crystal; space group; case; functional; remark; refractive index; birefringence; measured
BaN6; P21/m; -; hybrid DFT (HSE06); of the electrons alone, at long wavelengths; 1.68; 0.307; -
alpha-Cr2O3; -; -; DFT (LDA); of the electrons alone, at long wavelengths; 4.01; 0.0934; refractive index = 2.551 (hexagonal, at 589 nm)
γ-BrCu; -; -; r²SCAN+D3; of the electrons alone, at long wavelengths; 2.26; 0.000; refractive index = 2.116 (at 589 nm, 298 K)
cubic CaF2; -; -; r²SCANh; of the electrons alone, at long wavelengths; 1.46; 0.000; "refractive index = 1.43 (mean index); CaF2 (Fm-3m): size of the birefringence = 0.0025 (evaporated film, from columnar microstructure, optic axis normal to film)"
AsKO5Ti; Pna21; -; r²SCANh; of the electrons alone, at long wavelengths; 1.82; 0.0989; size of the birefringence = 0.0863 (at 1064 nm)
O8Te3Zn2; C2/c; -; PBE0; of the electrons alone, at long wavelengths; 1.92; 0.232; -
O3ScSm; Pnma; -; PBE+D3; of the electrons alone, at long wavelengths; 2.20; 0.0626; O3ScSm (Pnma): refractive index = 2.07 (film, ellipsometry at 400 nm)
c-BN; -; -; HSE06+D3; of the electrons alone, at long wavelengths; 2.09; 0.000; "refractive index = 2.117 (zincblende, visible range); BN (hexagonal layered (hBN), P63/mmc): size of the birefringence = 0.9 (single crystal, at 250 nm, optically negative, imaging spectroscopic ellipsometry)"
alpha-ClCs; -; structure relaxed with r2SCAN+rVV10; r²SCAN+rVV10 with independent particles and r²SCAN+rVV10's gap, at long wavelengths; -; 1.73; 0.000; refractive index = 1.64 (at 589.3 nm)
Sr(N3)2; Fddd; -; revPBE; of the electrons alone, at long wavelengths; 1.66; 0.378; -
RbTiO(AsO4); Pna21; -; revPBE+D3; of the electrons alone, at long wavelengths; 1.96; 0.120; refractive index = 1.804 (orthorhombic, single crystal, at 1064 nm, least principal value), size of the birefringence = 0.0782 (at 1064 nm)
chalcopyrite AgGaS2; I-42d; -; PBE0; of the electrons alone, at long wavelengths; 2.37; 0.0503; refractive index = 2.32 (chalcopyrite), size of the birefringence = 0.054 (at 10600 nm)
beta-GaS; P63/mmc; on the r2SCAN+rVV10 structure; r²SCAN+rVV10 with independent particles and G0W0's gap, at long wavelengths; -; 2.43; 0.0495; refractive index = 2.715 (at 633 nm)
F12H24N6O12S3Sb4; P3; -; DFT (r2SCAN); of the electrons alone, at long wavelengths; 1.59; 0.00998; -
CdO; Fm-3m; on the r2SCAN+D4 structure; DFT (r2SCAN); of the electrons alone, at long wavelengths; 2.41; 0.000; refractive index = 2.49 (monteponite (halite type), at 589 nm)
zinc-blende AlP; F-43m; -; r²SCAN+D3; of the electrons alone, at long wavelengths; 2.70; 0.000; refractive index = 3 (zincblende, 300 K)
ferroelectric LiNbO3; R3c; -; DFT (PBE); of the electrons alone, at long wavelengths; 2.29; 0.0668; refractive index = 2.29 (single crystal, at 633 nm, listed as n0), size of the birefringence = 0.09 (single crystal, at 589 nm)
cubic BaF2; Fm-3m; -; RPBE; of the electrons alone, at long wavelengths; 1.51; 0.000; refractive index = 1.47 (at 800 nm)
In2Te3; Imm2; on the r2SCAN+D4 structure; DFT (r2SCAN); of the electrons alone, at long wavelengths; 3.00; 0.00127; -
phenakite (Be2O4Si); -; -; revPBE+D3; of the electrons alone, at long wavelengths; 1.69; 0.0164; refractive index = 1.66 (rhombohedral, anisotropic), size of the birefringence = 0.016 (phenakite, single crystal, at 589 nm)
zincochromite (Cr2O4Zn); -; -; PBE0; of the electrons alone, at long wavelengths; 2.08; 0.000; -
columbite MgNb2O6; -; -; RPBE; of the electrons alone, at long wavelengths; 2.19; 0.217; -
Cr2O8Sr3; R-3m; -; PBEsol+U; of the electrons alone, at long wavelengths, on the crystal relaxed again in that, with a U of 2.8 eV on Cr; 2.35; 0.131; -
fergusonite LaNbO4; C2/c; -; PBE+D3; of the electrons alone, at long wavelengths; 2.18; 0.0972; refractive index = 2.2 (at 589 nm, greatest principal value)
BiITe; P3m1; -; DFT (PBE); of the electrons alone, at long wavelengths; 3.06; 1.09; -
gamma-CuI; F-43m; -; HSE06+D3; of the electrons alone, at long wavelengths; 2.27; 0.000; refractive index = 2.34 (printed as n_e)
double perovskite Ba2O6WZn; -; -; HSE06+D3; of the electrons alone, at long wavelengths; 2.07; 0.000; -
GaN; -; structure relaxed at the r²SCAN level; r²SCAN with independent particles and G0W0's gap, at long wavelengths; -; 2.19; 0.0247; refractive index = 2.5 (wurtzite)
wurtzite BeO; P63mc; on the r2SCAN structure; r²SCAN with independent particles and G0W0's gap, at 589 nm; -; 1.64; 0.0117; refractive index = 1.719 (hexagonal, 293 K), size of the birefringence = 0.014 (single crystal)
rock-salt MgS; Fm-3m; -; DFT (r2SCAN); of the electrons alone, at long wavelengths; 2.21; 0.000; refractive index = 2.271 (B1, at 589 nm)
cubic perovskite F3MnRb; -; structure relaxed at the r²SCAN level; hybrid DFT (HSE06); on the structure from r²SCAN, of the electrons alone, at long wavelengths; 1.50; 0.000; refractive index = 1.459
BaLa2O5Zn; I4/mcm; -; r²SCANh; of the electrons alone, at long wavelengths; 2.05; 0.0249; -